Calculated properties

compound  space group  case  functional  remark  result  experimental value
Pd6AlPb  #38  -  DFT (PBEsol)  -  E_f -0.45 eV per atom  -
TiAgGa  P63/mmc  -  MACE-MPA-0 (machine-learned potential)  -  E_f -0.18 eV per atom  -
Fe3Pt2Pd3  P-4m2  +1.5% biaxial strain in the (001) plane  DFT (PBEsol)  -  strain perpendicular to the (001) plane -1.901 %  -
Ta4W5  #164  -  PET-OMAD-S (machine-learned potential)  without LO-TO splitting  maximum zone-center phonon frequency (no LO-TO splitting) 194 1/cm  -
PbHg3Se3Te  #25  -  DFT (PBEsol)  -  CBM effective mass 0.20 m₀  -
Zr6RuRh  I4/mmm  -3.6% biaxial strain in the (001) plane  r2SCAN meta-GGA  -  strain perpendicular to the (001) plane 4.860 %  -
C7H6ClN3O4S2  P1  +1.5% biaxial strain in the (001) plane, other dimensions held  DD-r2SCANH  -  computed Eg 6.28 eV  -
Pt3Se2  R32  -  r2SCAN meta-GGA  -  bulk modulus K 132 GPa  -
HgMg5Se4Te2  P3m1  -  PET-OMat-S (machine-learned potential)  -  E_f -0.95 eV per atom  -
ordered In0.5Ga0.5P0.25Sb0.75  #156  -1.6% biaxial strain in the (0001) plane  optPBE-vdW  -  strain energy per atom 4.566 meV/atom; half-trace of the in-plane stress tensor (compression negative) -1.439 GPa  -
ordered GeS0.25Se0.25Te0.5  #12  -  AM05  -  E_f -0.18 eV per atom  -
Mo3Ir2NiSi3  P3m1  -  r2SCAN meta-GGA  -  electronic density of states near the Fermi level (within about 0.2 eV) 0.493 states/eV per atom; modulus of rigidity (Hill average) 39.20 GPa; VRH-averaged elastic modulus E 110.5 GPa; C11 236.0 GPa; C12 186.5 GPa; C13 167.8 GPa  -
B6NP5  Pmm2  +1.5% biaxial strain in the (001) plane  TASK  -  CBM effective mass 0.33 m₀  -
Nb2AlC  P63/mmc  on the lattice of Zr2AlC  r2SCAN meta-GGA  -  bulk modulus K 67 GPa  unstrained Nb2AlC (P63/mmc): bulk modulus = 165 GPa (polycrystal, ultrasonic speeds of sound)
HfCr4Ga3  #123  -  r2SCAN meta-GGA  -  bulk modulus K 102 GPa  -
KTaO2  P63/mmc  -  DFT (PBEsol)  -  cell volume per atom 12.3 Å^3/atom  -